Simulation summary

Within r2SCAN, Pb4ZnS5 (I4) (remark: doubtful) is found to have a hole eff. mass (directional harmonic avg.) of 0.498 m0.
Within LDA, MnCo7 (Fm-3m) (+1% biaxial strain in the (110) plane) is found to have an electronic density of states near the Fermi level (within about 0.2 eV) of 1.646 states/eV per atom, a DOS spin polarization near EF of -9.81 % and a maximum local spin moment of 1.606 μB.
Within PET-MAD-S 1.6 (machine-learned potential), ordered LuSc3Sb0.5As3.5 (Imm2, no. 44) (ε_[010] = -1%, uniaxial) is found to have an average volume per atom of 21.5 Å^3/atom.
AgPd5Cd2 (I4/mmm, no. 139) was studied in PBEsol+SOC, where its electronic density of states near the Fermi level (within about 0.2 eV) equals 0.634 states/eV per atom.
Within B3PW91, CdHfN2 (P3m1, no. 156) (cell parameters taken from ZnHfN2) is found to have a calculated band gap Eg of 3.43 eV.
Mn2PbAl (P4/mmm, no. 123) (cell parameters taken from Mn2GaAl) was studied in optB86b-vdW, where its electronic density of states near the Fermi level (within about 0.2 eV) equals 0.918 states/eV per atom, its average band velocity magnitude at EF equals 2.871 10⁵ m/s, its DOS spin polarization near EF equals -67.94 % and its maximum local spin moment equals 1.243 μB.
Within PBEsol, alpha-ThSi2-type strontium disilicide is found to have an enthalpy of formation of -0.43 eV atom⁻¹. Measurements on SrSi2 (I41/amd) find a formation enthalpy of -120.9 kJ/mol (298 K, Knudsen effusion mass spectrometry and weight loss).
MoSi2 (P4/mmm) was studied in r2SCAN, where its enthalpy of formation equals -0.04 eV atom⁻¹. When MoSi2 (phase not stated) is measured, the formation enthalpy is -31.4 kcal/mol, or -0.454 eV/atom (298 K, listed as formation energy).
β-divanadium pentoxide ((001) plane strained biaxially by +1%) was studied in r2SCAN+D3(BJ), where its average volume per atom equals 11.3 Å^3/atom. As measured, unstrained V2O5 (Pmmn) has a volume of 12.80 Å³/atom (292 K, diffraction).
BaIrPb (P4/nmm, no. 129) (pressure: 4 GPa) was studied in LDA, where its calculated band gap Eg equals 0.00 eV.
alpha2-trititanium aluminide ((11-20) plane strained biaxially by +0.5%) was studied in r2SCAN+D3(BJ)-ATM, where its elastic strain energy equals 0.550 meV atom⁻¹ and its mean in-plane stress (negative in compression) equals 1.126 GPa.
Within HSE06, MgVF6 (C2/m, no. 12) (C2/m ordering, 56% unlike pairs) is found to have an enthalpy of formation of -3.28 eV atom⁻¹.
Within HISS, SrCd4Mg (P4/mmm, no. 123) is found to have an electronic density of states near the Fermi level (within about 0.2 eV) of 0.375 states/eV per atom.
Within HSE06, Sr2Ca4SeTe5 (C2/m, no. 12) (ε_[010] = +2%, uniaxial) is found to have a maximum distance from Te to its first-shell neighbors of 3.310 angstrom and an avg. transverse strain εT of -0.513 %.
Within r2SCAN+rVV10, C5H8S3 (C2/c, no. 15) is found to have a hole eff. mass (directional harmonic avg.) of 2.546 m0.
Rb2KAg3Sb2 (R-3m, no. 166) was studied in PBEsol, where its average volume per atom equals 32.0 Å^3/atom.